DFT results

* Sn2Te3 (space group R-3m), +1.5% biaxial strain in the (0001) plane: r²SCAN+rVV10 (remark: doubtful: it relaxed to a cell whose proportions differ from the given one's by over 8%) volume 33.1 Å³/atom
* TaTi2C (space group P6_3/mmc): OFR2 volume 14.1 Å³/atom
* Ni3W4 (space group P6/mmm): EAM (force field) volume 14.2 Å³/atom
* Ga2Sr3Se6 (space group I4/mmm): DFT (PBEsol) volume 26.9 Å³/atom
* AlInGa3N5 (space group R3m): r2SCAN meta-GGA volume 9.8 Å³/atom
* GaBN2 (space group P-6m2), at 3 GPa: rev-vdW-DF2 volume 11.7 Å³/atom
* Magnéli phase Ti9O17, +1% biaxial strain in the (010) plane: r²SCAN+D3(BJ)-ATM volume 10.6 Å³/atom; vs observed: unstrained Ti9O17 (P-1): volume = 10.45 Å³/atom (diffraction)
* GeSi2 (space group P-3m1): GFN1-xTB (tight binding) volume 22.7 Å³/atom